ordered Ba0.5Ca0.5H2 (Pmn21) by GGA-PBEsol -> ρ 3.470 g cm⁻³, nearest-neighbor distance averaged over all atoms 2.379 Å, a 3.845 Å, cell length b 6.335 Å, mean distance d_avg of the 9 nearest atoms from the Ba site 2.653 Å
Ni2AuBi (Fm-3m) by PW91 -> electronic density of states near the Fermi level (within about 0.2 eV) 0.532 states/eV per atom, ⟨v_F⟩ 5.362 10⁵ m/s
LaAlO3 (Imma), -1% (001) biaxial strain by GGA-PBEsol (remark: doubtful) -> hole effective mass m_h* harmonically averaged over directions 1.002 m₀
Ni4InSi (P-6m2) by SevenNet-l3i5 (machine-learned potential) (remark: without LO-TO splitting) -> highest-frequency Γ mode without LO–TO splitting 308 cm⁻¹
δ-NbN, under an applied pressure of 5 GPa by r²SCAN -> volume 10.8 A^3/atom; vs experiment: NbN (Fm-3m) at ambient pressure: volume = 10.47 Å³/atom (diffraction)
CuCo2BiO4 (C2/m) by GGA-PBEsol (remark: without LO-TO splitting) -> highest-frequency Γ mode without LO–TO splitting 629 cm⁻¹
GeSiCSn (Pmm2), under an applied pressure of 16 GPa by WC -> computed band gap 0.00 eV
Mg2AgSn2 (I41/amd) by GGA-PBE -> electronic density of states near the Fermi level (within about 0.2 eV) 0.418 states/eV per atom
FeBi2SnO6 (Cm) by BLYP (remark: not the ground state) -> electronic density of states near the Fermi level (within about 0.2 eV) 0.178 states/eV per atom, spin polarization P close to the Fermi level -78.78 %, largest local spin magnetic moment μ_spin 3.558 Bohr magnetons
NbNi4 (I4/m) by GGA-PBEsol -> electronic density of states near the Fermi level (within about 0.2 eV) 1.093 states/eV per atom, Voigt–Reuss–Hill shear modulus 80.91 GPa, VRH-averaged elastic modulus E 217.2 GPa, elastic stiffness constant C11 316.4 GPa, elastic stiffness constant C12 174.5 GPa, elastic stiffness constant C13 196.9 GPa
BaHfPBi (R3m) by GGA-PBE -> ρ 7.962 g cm⁻³, nearest-neighbor distance averaged over all atoms 2.900 Å, a 4.109 Å, lattice parameter c 23.78 Å, mean distance d_avg of the 3 nearest atoms from the P site 2.677 Å
ZrTiGe2 (R-3m) by LDA (remark: doubtful) -> ⟨v_F⟩ 3.783 10⁵ m/s
Ta3Zr2NbN3 (Cm), (001)-plane biaxial strain: +1.5%, cell clamped out of plane by r²SCAN -> nearest-neighbor distance averaged over all atoms 2.194 Å, min. Nb–1NN distance 2.226 Å, first-shell Nb bond distance (max.) 2.232 Å
MnS (P63/mmc) by GGA-PBEsol (remark: not the ground state) -> electronic density of states near the Fermi level (within about 0.2 eV) 0.621 states/eV per atom, spin polarization P close to the Fermi level -20.83 %, largest local spin magnetic moment μ_spin 1.933 Bohr magnetons; vs experiment: MnS (α, Fm-3m): ordered moment = 5 μB (for Mn, 4.2 K)
WTi3Si4 (Pmm2), at 8 GPa by r²SCAN -> first-shell W bond distance (max.) 2.928 Å, volumetric strain -4.630 %
MgSn5O6 (P4mm), -1.2% (001) biaxial strain by PBE+D3(BJ) -> out-of-plane strain ε_⊥ for the (001) orientation 1.192 %
SrAg2 (Imma) by PW91 -> electronic density of states near the Fermi level (within about 0.2 eV) 0.366 states/eV per atom
Sn6SiO8 (P63mc), (0001)-plane biaxial strain: -2.4%, cell clamped out of plane by GGA-PBEsol -> strain-induced change in total energy 7.581 meV atom⁻¹, mean in-plane stress (negative in compression) -2.675 GPa
GeTa4C4Sn (P3m1) by AM05 -> electronic density of states near the Fermi level (within about 0.2 eV) 0.297 states/eV per atom
Y3ScAu4 (Im-3m) by PET-OMat-S (machine-learned potential) -> volume 22.5 A^3/atom
hexagonal close-packed Mg by GGA-PBE -> lowest zone-center optical phonon frequency (negative if imaginary) 126.6 cm⁻¹
Fe3AsO4F3 (R3) by r²SCAN -> largest local spin magnetic moment μ_spin 3.630 Bohr magnetons
ordered AlAs0.5Sb0.5 (P3m1), uniaxially strained by -1% along [1-100] by PBE+D3 -> volume 26.6 A^3/atom
SnSi2CGe2 (I-4m2), +1.6% (001) biaxial strain by GGA-PBEsol (remark: doubtful) -> electronic density of states near the Fermi level (within about 0.2 eV) 0.290 states/eV per atom, strain-induced change in total energy 2.170 meV atom⁻¹